Simulation summary

zinc-blende ZnS, uniaxial strain ε = +2% along [111] by revPBE+D3(BJ) → cell volume per atom 19 A^3/atom; vs experiment: unstrained ZnS (F-43m): volume 19.84 Å³/atom (diffraction)
L12 PdNi₃ by GGA-PBEsol → elastic Debye temperature θD 452.1 K
Ti₂AlN₃ in P3̄m1, under 8 GPa by r²SCAN+rVV10 → calculated energy band gap 0.0 eV
MgIr2O4 in Fd-3m by GGA-PBE → calculated energy band gap 1.2 eV
lithium peroxide in P4₂/mmc, fixed AgO cell by r²SCAN → N(E) within ~0.2 eV of EF 1.248 states/eV per atom, avg. Fermi velocity vF 2.197 10⁵ m/s
Ga₂AlAs₃ in P6₃mc by HSE06@PBE → calculated minimum direct band gap 1.501 eV
KLaHfTiO6 in F-43m, at 9 GPa by r²SCAN (remark: doubtful) → electron effective mass 0.63 m_e
CdF2 in P42/mnm, +1.2% biaxial strain in the (001) plane by GGA-PBEsol → unit cell dimension a 5.182 Å, c 3.475 Å, mass density 5.354 g cm⁻³, average nearest-neighbor distance 2.242 Å, smallest first-neighbour distance of cadmium 2.242 Å, maximum distance from Cd to its first-shell neighbors 2.245 Å; vs experiment: unstrained CdF2 (Fm-3m): density 6.33 g/cm³ (298 K)
Mg₂InGa₃O₈ in R3̄m, under biaxial strain of +0.8% in the (0001) plane by GGA-PBEsol → energy difference ΔE with respect to the unstrained lattice 1.256 meV/atom, average in-plane stress (σxx + σyy)/2 (tensile > 0) 2.544 GPa
SrCaZr2O6 in Cmmm by r²SCAN+D3(BJ)-ATM → cell volume per atom 13 A^3/atom
NaLiMn₃O₆ in C2, uniaxial strain ε = +1% along [100] by GGA-PBEsol → net magnetization 0.5 Bohr magnetons per atom
bismuth monoiodide in F4̄3m by r²SCAN+rVV10 → N(E) within ~0.2 eV of EF 1.221 states/eV per atom, avg. Fermi velocity vF 3.693 10⁵ m/s, total energy with respect to the C2/m structure 1051 meV/atom
ordered Cd₀.₅Hg₀.₅Se in P3m1 by PET-OMat-S (machine-learned potential) (remark: without LO-TO splitting) → top zone-centre optical mode 169 cm^-1
In2Ga2SSe3 in P3m1 by vdW-DF → electron effective mass 0.12 m_e
barium hexaboride in Pm3̄m, under biaxial strain of -1.5% in the (111) plane by GGA-PBEsol → cell volume per atom 11 A^3/atom; vs experiment: unstrained BaB6 (Pm-3m): volume 11.11 Å³/atom (diffraction)
ordered Zr₀.₅Ti₀.₅Si in Pmc2₁, (001) in-plane biaxial strain of +2.4%, no out-of-plane cell relaxation by LDA → N(E) within ~0.2 eV of EF 0.313 states/eV per atom
TaMnRhAl in F4̄3m by r²SCAN (remark: doubtful: it includes the strain energy of another functional's geometry) → E_f -0.5 eV/atom
BiSbTe₃, isolated sheet by HSE06@PBE → EA 4.3 eV
Al₂NP in P6̄m2 by r²SCAN (remark: doubtful: it includes the strain energy of another functional's geometry) → E_f 0.0 eV/atom
ordered PtSi₀.₂₅Sn₀.₇₅ in Pm by PET-MAD-S 1.6 (machine-learned potential) → GH 40.07 GPa, aggregate Young's modulus Y (VRH) 109.0 GPa, Poisson's ratio (Hill) 0.359, aggregate compressional wave velocity VP 3.734 km s⁻¹, transverse elastic wave velocity in the polycrystal 1.749 km s⁻¹, elastic Debye temperature θD 221.8 K
In₃GaSe₃S in P3m1 by r²SCAN+rVV10 → softest optical mode frequency at q = 0 (negative if unstable) 18.69 cm^-1
lead metastannate in Amm2 by GGA-PBEsol → cell volume per atom 14 A^3/atom; vs experiment: PbSnO3 (Fd-3m): volume 15.39 Å³/atom (diffraction)
CoNiAl₂ in Cmmm, (001) in-plane biaxial strain of +1%, no out-of-plane cell relaxation by PET-OMat-S (machine-learned potential) → energy difference ΔE with respect to the unstrained lattice 2.518 meV/atom, average in-plane stress (σxx + σyy)/2 (tensile > 0) 3.327 GPa
MgCdZn₆O₈ in Cm, under biaxial strain of -0.5% in the (001) plane by GGA-PBEsol → maximum distance from Cd to its first-shell neighbors 2.169 Å, out-of-plane strain ε⊥ for the (001) orientation 0.587 %
Ta5Ge3 in I4/mcm, +0.75% biaxial strain in the (001) plane by GGA-PBE → out-of-plane strain ε⊥ for the (001) orientation -0.650 %
WMoGeSi3 in Amm2, -2.25% uniaxial strain along [010] by r²SCAN (remark: doubtful) → N(E) within ~0.2 eV of EF 0.086 states/eV per atom
brownmillerite barium indate by GGA-PBE → maximum distance from Ba to its first-shell neighbors 2.893 Å
Zr₁₀AlPb₆Sn in P3̄1m by AM05 (remark: doubtful: it includes the strain energy of another functional's geometry) → E_f -0.4 eV/atom
VCrCl₆, isolated sheet, uniaxial ΔL/L0 = +0.5% along the in-plane direction orthogonal to a shortest lattice vector by GGA-PBEsol → highest spin moment of any atom 2.862 μB
Ag₃Ni₂In in P6̄m2, under biaxial strain of +2% in the (0001) plane by SevenNet-l3i5 (machine-learned potential) → cell volume per atom 17 A^3/atom
CoF2 in P42/mnm, +1.6% biaxial strain in the (001) plane by GGA-PBEsol → highest spin moment of any atom 2.543 μB, energy difference ΔE with respect to the unstrained lattice 2.598 meV/atom, average in-plane stress (σxx + σyy)/2 (tensile > 0) 2.233 GPa; vs experiment: unstrained CoF2 (P42/mnm): ordered moment 2.57 μB (for Co, at a low temperature)
ordered Hf₁.₅Ti₀.₅N in Amm2, uniaxial strain ε = +1.2% along [001] by GGA-PBEsol → maximum distance from N to its first-shell neighbors 2.233 Å, strain averaged over the two transverse directions -0.235 %